crystal	symmetry	method	volume [Å³ per atom]	observed
ordered Zr0.5Hf0.25Ti0.25O2	No. 71	PBEsol	12.0	-
YAgTi2O6	Pmn21	PBEsol	11.1	-
Sc2ZnPb	No. 123	PET-OMAD-S (machine-learned potential)	20.7	-
ordered KLiHf0.5Ti0.5N2	No. 121	PBE	16.5	-
CsCl-type CsAu	-	PBE	41.8	volume 38.60 Å³/atom (293 K, diffraction)
chalcopyrite CuInSe2	I-42d	PET-MAD-S 1.6 (machine-learned potential)	24.6	volume 24.24 Å³/atom (diffraction)
Hg3STe2	No. 156	PET-OMat-S (machine-learned potential)	33.6	-
B2 AuZn	Pm-3m	PBE	16.2	volume 16.23 Å³/atom (diffraction)
CsLuS2	R-3m	PET-OMat-S (machine-learned potential)	28.1	-
ScCuP2	No. 129	MACE-MPA-0 (machine-learned potential)	15.0	-
SnHfTi2O8	No. 156	PBE	27.2	-
ordered In0.5Ga0.5S	No. 186	LDA	22.8	-
ThFeB4	No. 65	PBEsol	10.2	-
ordered In0.75Al0.25P0.75As0.25	No. 39	BLYP+D3(BJ)	25.2	-
W3Si2Ge4	Fmm2	SevenNet-l3i5 (machine-learned potential)	14.8	-
VNbO5	C2/m	MACE-MPA-0+D3(BJ) (machine-learned potential)	13.5	-
ordered Sn0.125Ge0.25Si0.625	No. 38	LDA	21.6	-
rock-salt HfC	Fm-3m	LDA	12.0	-
ordered Sc0.5Ga0.5N	No. 156	PET-OMat-S (machine-learned potential)	13.2	-
CuPt-ordered GaP0.5As0.5	No. 160	PET-OMat-S (machine-learned potential)	22.3	-
KLaSn2O6	Amm2	PBE	13.9	-
ordered CaTe0.5Se0.5	No. 123	PBEsol	28.4	-
ordered Cd0.25Hg0.75Se0.25Te0.75	No. 160	PBEsol	33.1	-
In2NP	No. 156	PBEsol	20.0	-